Computed values

When Sc2InAlGa2N6 (space group Pm) is calculated with SOGGA, the average volume per atom is 10.3 Å³/atom.

We ran r2SCAN meta-GGA on Ba1 Ca1 Sr4 (space group P4/mmm) and found that its average volume per atom is 55.2 Å³/atom.

When LaYTe2F2 (space group P2/m) is calculated with CAM-B3LYP+SOC, the average volume per atom is 27.0 Å³/atom.

We ran PET-MAD-S 1.6 (machine-learned potential) on fergusonite lutetium orthoniobate (space group C2/c) (-1% biaxial strain in the (001) plane) and found that its average volume per atom is 11.7 Å³/atom.

As measured, CoFe (Pm-3m) has a volume of 11.66 Å³/atom (diffraction). When tetragonal CoFe is calculated with HSE06 hybrid DFT (remark: doubtful), the average volume per atom is 13.1 Å³/atom.

When Ag3 Co2 (space group R-3m) is calculated with EAM (force field), the average volume per atom is 14.8 Å³/atom.

In experiments on Al1 K1 O4 Si1 (P63), the volume is 14.35 Å³/atom (diffraction). When Al1 K1 O4 Si1 (space group I-4) is calculated with r²SCAN+D3(BJ)-ATM, the average volume per atom is 15.2 Å³/atom.

When Al4 As1 P1 Sb2 (space group Amm2) is calculated with r²SCAN+D4, the average volume per atom is 25.1 Å³/atom.

We ran DFT (PBEsol) on MgCdB4 (space group Pmmm) and found that its average volume per atom is 10.1 Å³/atom.

We ran MS1 on Al2PSb (space group R3m) (-1.5% biaxial strain in the (10-10) plane) and found that its average volume per atom is 24.5 Å³/atom.

We ran SevenNet-l3i5 (machine-learned potential) on Na1 O1 Rb5 S1 Te1 (space group P4mm) and found that its average volume per atom is 43.5 Å³/atom.

When Sb3Ga2N4As (space group R3m) is calculated with WC (remark: doubtful: it relaxed to a cell whose proportions differ from the given one's by over 8%), the average volume per atom is 18.2 Å³/atom.

When Pb1 Si5 Sn2 (space group P-42m) (-2.25% uniaxial strain along [001]) is calculated with vdW-DF3-opt1, the average volume per atom is 25.6 Å³/atom.

When Ga3 In1 P2 Sb2 (space group Pm) (-1.5% uniaxial strain along [100]) is calculated with r²SCAN+SOC, the average volume per atom is 25.4 Å³/atom.

We ran HSE06 hybrid DFT on Hg2 Mg2 Se3 Te1 (space group R3m) (+2% biaxial strain in the (11-20) plane) and found that its average volume per atom is 30.2 Å³/atom.

When ordered Cd<sub>0.4</sub>Hg<sub>0.6</sub>Te (space group R3m) is calculated with MACE-MPA-0 (machine-learned potential), the average volume per atom is 36.9 Å³/atom.

When Sc3GaO6 (space group P-3m1) is calculated with SevenNet-l3i5 (machine-learned potential), the average volume per atom is 12.3 Å³/atom.

We ran DFT-LDA on C2 Nb1 Ti3 (space group R-3m) and found that its average volume per atom is 12.8 Å³/atom.

When Cl1 I3 S4 Sb4 (space group Cm) is calculated with rVV10, the average volume per atom is 30.8 Å³/atom.

When Sr2LuBiO6 (space group C2/m) is calculated with MS0, the average volume per atom is 14.8 Å³/atom.

When At3 Ga2 (space group I4<sub>1</sub>/amd) (+1.5% biaxial strain in the (110) plane) is calculated with DFT-LDA, the average volume per atom is 35.2 Å³/atom.

Experiment gives CaH2 (Pnma) a volume of 11.98 Å³/atom (diffraction). We ran DFT (PBEsol) on CaH2 (space group Fm-3m) and found that its average volume per atom is 12.9 Å³/atom.

We ran vdW-DF-cx on N1 Sn2 Zn1 (space group P6<sub>3</sub>/mmc) and found that its average volume per atom is 18.0 Å³/atom.

When Al2 Ga1 Lu1 S6 (space group R3m) is calculated with MACE-MPA-0+D3(BJ) (machine-learned potential), the average volume per atom is 20.4 Å³/atom.

When InGa2AsSb2 (space group P3m1) (-3.6% biaxial strain in the (0001) plane) is calculated with SevenNet-0 (machine-learned potential), the average volume per atom is 28.7 Å³/atom.

When unstrained InP (F-43m) is measured, the volume is 25.41 Å³/atom (diffraction). We ran M06-SX on rock-salt indium(III) phosphide (space group Fm-3m) (-1.5% uniaxial strain along [111]) and found that its average volume per atom is 20.2 Å³/atom.

We ran r2SCAN meta-GGA on CaAg2Sn2 (space group Fmmm) and found that its average volume per atom is 24.5 Å³/atom.

We ran DFT (PBEsol) on Ag1 Cu7 P4 (space group P-43m) and found that its average volume per atom is 13.8 Å³/atom.

Experimentally, Li3Sb (Fm-3m) has a volume of 17.75 Å³/atom (diffraction). We ran DFT-LDA on cubic trilithium antimonide and found that its average volume per atom is 16.4 Å³/atom.

Experiment gives TiPd3 (Pm-3m) a volume of 13.94 Å³/atom (diffraction). We ran r2SCAN meta-GGA on L12 TiPd3 (space group Pm-3m) and found that its average volume per atom is 14.7 Å³/atom.

When In2Al2NP3 (space group Pmm2) is calculated with DFT (PBEsol), the average volume per atom is 19.8 Å³/atom.

When B4 Ta1 Zr1 (space group P6/mmm) (2 + 2 superlattice) is calculated with r²SCAN+rVV10, the average volume per atom is 9.7 Å³/atom.